DFT results

Si4H8N2S2 [C2/c], -2% biaxial strain in the (100) plane
functional: r²SCAN+rVV10
average volume per atom: 13.4 A^3/atom

ScIn3AlN5 [R3m]
functional: SevenNet-0 (machine-learned potential)
average volume per atom: 14.7 A^3/atom

La2Pt3Ag3 [Amm2], (001) plane strained biaxially by +2.4%
functional: DFT-PBEsol
average volume per atom: 20.6 A^3/atom

Cu4Al2InBS8 [C2], (001) plane strained biaxially by +0.5%
functional: DFT (r2SCAN)
average volume per atom: 18.0 A^3/atom

In4PAsSb2 [Aem2], at 0.5 GPa
functional: DFT-PBEsol
average volume per atom: 30.2 A^3/atom

Sc5GaN6 [P4/mmm]
functional: PET-OMAD-S (machine-learned potential)
average volume per atom: 10.9 A^3/atom

Ti2NbTe4 [C2/m]
functional: DFT-PBEsol
average volume per atom: 23.0 A^3/atom

2H-NbS2 [P6_3/mmc]
functional: r²SCAN+D3(BJ)
remark: doubtful: a label or description may not fit the structure that was computed
average volume per atom: 19.5 A^3/atom

SnHg3Se4 [I-42m]
functional: DFT-PBEsol
average volume per atom: 30.9 A^3/atom

Ti3Al [P63/mmc], +0.5% biaxial strain in the (11-20) plane
functional: EAM (force field)
average volume per atom: 17.3 A^3/atom
experiment: unstrained Ti3Al (P63/mmc): volume 16.72 Å³/atom (300 K, diffraction)

FeIr2Al3 [P4/mmm]
functional: AM05
average volume per atom: 12.7 A^3/atom

C6H6N2O2 [Pna2_1], at 2 GPa
functional: HSE06+D3
average volume per atom: 8.3 A^3/atom
experiment: C6H6N2O2 (Pna21) at ambient pressure: volume 9.22 Å³/atom (100 K, diffraction)

wurtzite ZnSe [P6_3mc], uniaxially strained by -3% along [11-20]
functional: hybrid DFT (HSE06)
average volume per atom: 22.9 A^3/atom
experiment: unstrained ZnSe (P63mc): volume 22.39 Å³/atom (diffraction)

Pd4Ag5 [C2/m], (001) plane strained biaxially by +0.75%
functional: DFT (r2SCAN)
average volume per atom: 16.3 A^3/atom

Sr3Sb2P [P-62m]
functional: PET-MAD-S 1.6 (machine-learned potential)
average volume per atom: 34.2 A^3/atom

Cs4F3Br [Pmmm]
functional: vdW-DF-cx
average volume per atom: 32.1 A^3/atom